Simulation summary

AlIn2GaAs4 in #111, +0.8% axial strain in the [001] direction / PBEsol / mean atomic volume: 25.4 Å3/atom
ScAlN2 in P4/mmm / SCAN / mean atomic volume: 10.0 Å3/atom
BAs in #194, +3% axial strain in the [11-20] direction / rev-vdW-DF2 / mean atomic volume: 18.9 Å3/atom; vs experiment: unstrained BAs (F-43m): volume 13.63 Å³/atom (diffraction)
Pb3HfZr2O9 in #65 / SevenNet-0 (machine-learned potential) / mean atomic volume: 14.8 Å3/atom
CoAgNi2Ge4 in #6 / PBEsol / mean atomic volume: 14.1 Å3/atom
NbSiC2 in #160, +0.75% axial strain in the [1-100] direction / PET-OMAD-S (machine-learned potential) / mean atomic volume: 12.2 Å3/atom
Cd2ZnO3 in P4mm / rev-vdW-DF2 / mean atomic volume: 12.9 Å3/atom
TiNiSi2 in #123 / LDA / mean atomic volume: 12.1 Å3/atom
Pt3PdGeSi3 in Pm, +3% biaxial strain in the (010) plane / PBE / mean atomic volume: 16.0 Å3/atom
ordered In0.4Ga0.6As in #160 / PET-MAD-S 1.6 (machine-learned potential) / mean atomic volume: 25.1 Å3/atom
CsVBr3 in #194 / PBEsol (remark: not the ground state) / mean atomic volume: 30.7 Å3/atom; vs experiment: volume 31.36 Å³/atom (diffraction)
Na2Nb2O3S3 in #146 / PBEsol / mean atomic volume: 16.3 Å3/atom
ordered W0.25Mo0.75S2 in #44, biaxially strained by +2.4% in the (010) plane / GFN1-xTB (tight binding) (remark: doubtful: it relaxed to a cell whose proportions differ from the given one's by over 8%) / mean atomic volume: 18.3 Å3/atom
NbPtSe2Te2 in #10 / rev-vdW-DF2 / mean atomic volume: 25.2 Å3/atom
BN in #187 / rev-vdW-DF2 / mean atomic volume: 8.8 Å3/atom; vs experiment: BN (F-43m): volume 5.91 Å³/atom (diffraction)
2H-SiC / PET-OMat-S (machine-learned potential) / mean atomic volume: 10.5 Å3/atom; vs experiment: volume 10.34 Å³/atom (diffraction)
NbNi3 in Pmmn, +2.4% biaxial strain in the (010) plane / PBEsol / mean atomic volume: 12.2 Å3/atom; vs experiment: unstrained NbNi3 (Pmmn): volume 12.44 Å³/atom (diffraction)
NbWSSe3 in #156 / GFN1-xTB (tight binding) (remark: doubtful: it relaxed to a cell whose proportions differ from the given one's by over 8%) / mean atomic volume: 17.8 Å3/atom
NiAgSi4 in #123, at 6 GPa / MACE-MPA-0 (machine-learned potential) / mean atomic volume: 15.0 Å3/atom
Ni, -2.25% axial strain in the [110] direction / PBEsol / mean atomic volume: 10.3 Å3/atom; vs experiment: unstrained Ni (Fm-3m): volume 10.94 Å³/atom (293 K, diffraction)
Ga3AlP3As in #160 / PET-OMat-S+D3(BJ) (machine-learned potential) / mean atomic volume: 20.8 Å3/atom
AgCrHfS4 in #10, +0.8% axial strain in the [100] direction / PET-OMat-S (machine-learned potential) / mean atomic volume: 20.6 Å3/atom
ordered W0.5Mo0.5S2 in #164, biaxially strained by +1% in the (0001) plane / SevenNet-0+D3(BJ) (machine-learned potential) / mean atomic volume: 17.5 Å3/atom
Ga5AlAs6 in Pmm2 / GFN1-xTB (tight binding) / mean atomic volume: 23.7 Å3/atom